First-principles data

Li$_2$ZrN$_2$ (P-3m1); r2SCAN; volume: 10.2 Å³/atom
LiGdCl4 (I41/a); r2SCAN; volume: 23.0 Å³/atom; vs experiment: volume 22.91 Å³/atom (diffraction)
LaAlGe (I4$_1$md); r2SCAN; volume: 23.6 Å³/atom; vs experiment: volume 23.23 Å³/atom (diffraction)
GeS2 (I-42d); r2SCAN; volume: 24.2 Å³/atom; vs experiment: volume 22.88 Å³/atom (diffraction)
KBaPd$_4$Bi$_4$ (P4mm); r2SCAN; volume: 26.4 Å³/atom
La3AlCl3 (Pm-3m, No. 221); r2SCAN+rVV10; volume: 30.6 Å³/atom
BaAgGe (P-6m2); r2SCAN; volume: 28.9 Å³/atom
Cs2CeI6 (Fm-3m, No. 225); r2SCAN+rVV10; volume: 45.8 Å³/atom
LaNi$_4$Ge (P-6m2); r2SCAN; volume: 14.7 Å³/atom
NaBiS$_2$ (R-3m); r2SCAN+rVV10; volume: 23.5 Å³/atom
AlWO$_4$ (C2/m); HSE06; volume: 9.8 Å³/atom; vs experiment: volume 9.78 Å³/atom (diffraction)
AuSiAs (Cc); optB86b-vdW; volume: 20.6 Å³/atom
NaSi2N3 (Cmc21); r2SCAN+rVV10; volume: 10.5 Å³/atom; vs experiment: volume 10.59 Å³/atom (293 K, diffraction)
SbAsOSe$_2$ (P2$_1$/c); r2SCAN+D4; volume: 22.4 Å³/atom
BaNb$_4$O$_6$ (P4/mmm); r2SCAN; volume: 13.1 Å³/atom
Zr$_6$OsPb$_2$ (Cmcm); r2SCAN; volume: 21.9 Å³/atom
WReTe2 (P-4m2); r2SCAN+rVV10; volume: 25.0 Å³/atom
GaGeS3 (R-3); r2SCAN+rVV10; volume: 20.2 Å³/atom
NaLiSO$_4$ (I-4); HSE06; volume: 12.4 Å³/atom; vs experiment: NaLiSO4 (P31c): volume 11.83 Å³/atom (296 K, diffraction)
Zn$_3$ONBr (P3m1); r2SCAN+rVV10; volume: 15.2 Å³/atom
Cs2SiTe3 (C2/m); r2SCAN; volume: 46.1 Å³/atom
KHf$_3$Bi$_5$ (P6/mmm); r2SCAN+rVV10; volume: 31.8 Å³/atom
CNCl (Pmmn); r2SCAN+D4; volume: 19.8 Å³/atom; vs experiment: volume 21.63 Å³/atom (diffraction)
RbB$_2$F$_7$ (P1); r2SCAN+rVV10; volume: 14.0 Å³/atom